| Crystal | Space group | System | experiment | Functional | Remark | Result |
|---|---|---|---|---|---|---|
| MgAgAs-type TiPtGe | - | (110) biaxial strain, ε = -1.5% | - | DFT (PBEsol) | - | εs 23.6 |
| tetragonal LiCa₂PSe | P4/mmm | (001) biaxial strain, ε = -1.5% | - | DFT (r2SCAN) | - | atomic volume 25.4 Å3/atom |
| SiSe2F5 | C2/m | +2.25% shear strain between [100] and [010] | - | rVV10 | - | calculated band gap Eg 0.00 eV |
| hexagonal CuF₃ (copper trifluoride) | P6₃22 | - | - | WC | - | atomic volume 10.7 Å3/atom |
| trigonal Al₄AsP₃ | P3m1 | - | - | PET-OMAD-S (machine-learned potential) | - | atomic volume 21.1 Å3/atom |
| Mn3Sn | P4mm | - | - | DFT-LDA | - | net magnetic moment μ 0.00 μB per atom |
| monoclinic ZrTiTa₄Mo₆ | C2/m | pressurized to 2.5 GPa | - | PET-OMat-S (machine-learned potential) | - | atomic volume 16.7 Å3/atom |
| hexagonal SiGe | P-6m2 | - | - | hybrid DFT (HSE06) | - | calculated lowest direct band-gap energy E_dir 1.169 eV |
| monoclinic Ca₃AlGa₂Si₂TaO₁₄ | C2 | - | - | DFT (PBEsol) | doubtful | hole effective mass (harmonic mean over directions) 3.376 m_e |
| tetragonal CdTl₂Cl₂ | I4/mmm | - | - | mBJ | - | hole effective mass (harmonic mean over directions) 0.836 m_e |
| rhombohedral HgZnSSe | R3m | - | - | DFT (PBEsol) | - | formation enthalpy -0.42 eV atom⁻¹ |
| orthorhombic BiAsO₄ (bismuth orthoarsenate) | Pbcn | - | - | PET-OMat-S (machine-learned potential) | - | lowest ω_opt(Γ) (< 0 if imaginary) 33.02 1/cm |
| tetragonal Cu₂GaScS₄ | I-42m | - | - | MACE-MPA-0 (machine-learned potential) | - | elastic constant C44 25.65 GPa; ν (Hill average) 0.371 |
| monoclinic Sr₂In₂O₂Te₃ | C2/m | - | - | r2SCAN+D4 | doubtful: it includes the strain energy of another functional's geometry | formation enthalpy -1.60 eV atom⁻¹ |
| Heusler HfCo₂Sn | Fm-3m | - | - | DFT (r2SCAN) | - | formation enthalpy -0.41 eV atom⁻¹ |
| tetragonal Ag₂YGaSe₄ | I-4 | - | - | WC | - | formation enthalpy -0.69 eV atom⁻¹ |
| KVCl6 | R-3 | on the lattice of RbVCl6 | - | hybrid DFT (HSE06) | - | calculated band gap Eg 2.00 eV |
| InO | I4/mmm | +2% biaxial strain in the (001) plane | - | hybrid DFT (HSE06) | - | calculated lowest direct band-gap energy E_dir 1.301 eV |
| cubic HfNiBi | F-43m | (110) biaxial strain, ε = -1.5% | - | hybrid DFT (HSE06) | - | calculated band gap Eg 0.00 eV |
| tetragonal Al₂SiS | I-42d | - | - | PET-MAD-S 1.6 (machine-learned potential) | - | atomic volume 21.6 Å3/atom |
| tetragonal MgHfZn | P4/nmm | - | - | SOGGA11 | - | electronic DOS in a window of about ±0.2 eV centered on the Fermi energy 0.554 states/eV per atom |
| monoclinic PbSi₅ | C2/m | - | - | DFT (PBEsol) | - | lowest ω_opt(Γ) (< 0 if imaginary) 34.90 1/cm |
| Ti6Al3C2N | Cm | +2.4% biaxial strain in the (010) plane | - | DFT (PBEsol) | without LO-TO splitting | top zone-centre optical mode 693 1/cm |
| monoclinic Al₂S₂ClBr | Cm | (010) biaxial strain, ε = +1.2% | - | r2SCAN+D3(BJ) | - | atomic volume 25.6 Å3/atom |
| monoclinic Si₄GeSn₃ | P2 | +2.4% strain along the [001] axis, no transverse cell relaxation | - | GFN1-xTB (tight binding) | - | strain energy Es 4.599 meV atom⁻¹; longitudinal stress in uniaxial tension (+) or compression (−) 2.456 GPa |
| LaIrSi3 | I4mm | - | volume = 17.99 Å³/atom (diffraction) | DFT (PBEsol) | - | atomic volume 17.8 Å3/atom |
| ruarsite (RuAsS) | P2₁/c | - | - | PET-MAD-S 1.6 (machine-learned potential) | - | atomic volume 16.3 Å3/atom |
| monoclinic Na₂InAlSe₂S₂ | C2 | - | - | hybrid DFT (HSE06) | doubtful: it includes the strain energy of another functional's geometry | formation energy referenced to the I-4 phases of Na₂InAlSe₄ and Na₂InAlS₄ 3.284 meV atom⁻¹ |
| Zr4P2Se3S | Pm | - | - | rVV10 | - | formation enthalpy -1.38 eV atom⁻¹ |
| B4P2AsSb | P-4m2 | - | - | PBEsol on HSE06 bands + spin-orbit coupling | doubtful | 300 K ab-plane hole mobility μh 4268 cm²/Vs; hole mobility along the c axis at 300 K 4469 cm²/Vs; 300 K mobility of holes in the loading direction 4469 cm²/Vs; average μh normal to the stress axis at 300 K 4268 cm²/Vs |
| orthorhombic TaCr₂N | Cmmm | - | - | DFT-LDA | doubtful: it includes the strain energy of another functional's geometry | formation enthalpy -0.60 eV atom⁻¹ |
| HfZrTiTe6 | P312 | - | - | rVV10 | without LO-TO splitting | top zone-centre optical mode 213 1/cm |